Simulation summary

Experiment gives PtGe2 (Pnnm) a volume of 17.39 Å³/atom (diffraction). According to DFT-HSE06, orthorhombic platinum digermanide [Pnnm] has an atomic volume of 17.5 Å3/atom.

At the rVV10 level, rhombohedral InScSb₂Te₆ [R3m] shows an atomic volume of 33.0 Å3/atom.